Computed values

lithium metatitanate (C2/m, #12) / HSE06 hybrid DFT / cell volume per atom: 8.8 A^3/atom [observed: Li2TiO3 (C2/c): volume 8.86 Å³/atom (diffraction)]
BaSrNBr (R3m, #160) / HSE06 hybrid DFT / cell volume per atom: 26.8 A^3/atom
GdFe2Si2 (I4/mmm, #139) / r2SCAN meta-GGA / cell volume per atom: 15.8 A^3/atom
CaGe4O9 (C2, #5) / r2SCAN+rVV10 / cell volume per atom: 12.0 A^3/atom
Ag2SiTe2S (Cmc21, #36) / r2SCAN+rVV10 / cell volume per atom: 26.4 A^3/atom
InAsS (Pnma, #62) / rev-vdW-DF2 / cell volume per atom: 24.9 A^3/atom
DyIrGe (Pnma, #62) / r2SCAN meta-GGA / cell volume per atom: 18.5 A^3/atom
Er5P4S (I4/m, #87) / r2SCAN meta-GGA / cell volume per atom: 21.6 A^3/atom
orthorhombic germanium monoselenide / optB86b-vdW / cell volume per atom: 23.2 A^3/atom [observed: volume 22.91 Å³/atom (diffraction)]
GdRuSn (P-62m) / r2SCAN meta-GGA / cell volume per atom: 21.3 A^3/atom
SiSe (Cmc21) / optB86b-vdW / cell volume per atom: 24.3 A^3/atom
ilmenite-type magnesium metastannate / r2SCANh / cell volume per atom: 11.2 A^3/atom
SrCr3(P2O7)2 (P21/c, #14) / r2SCAN+U / cell volume per atom: 12.4 A^3/atom
Hg4ZnTe5 (R3m, #160) / r2SCAN+rVV10 / cell volume per atom: 33.4 A^3/atom
CaVO2 (R-3m, #166) / r2SCAN meta-GGA / cell volume per atom: 11.5 A^3/atom
TiV3C4 (I4/mmm, #139) / r2SCAN meta-GGA / cell volume per atom: 9.2 A^3/atom